DFT results

Task: estimate the r²SCANh result for orthorhombic HgSn2As2 (space group Pnnm).
Answer: volume per atom 28.2 Å^3/atom

Task: estimate the r²SCAN+rVV10 result for Cs2Si2Te2S3 (space group P213).
Answer: volume per atom 37.3 Å^3/atom

Task: estimate the r²SCAN+rVV10 result for orthorhombic zinc silicon arsenide (space group Pmc21).
Answer: volume per atom 21.2 Å^3/atom

Task: estimate the r²SCAN+rVV10 result for cubic tin(II) sulfide (space group P213).
Answer: volume per atom 26.6 Å^3/atom
In experiments on SnS (Pnma), the volume is 24.31 Å³/atom (diffraction).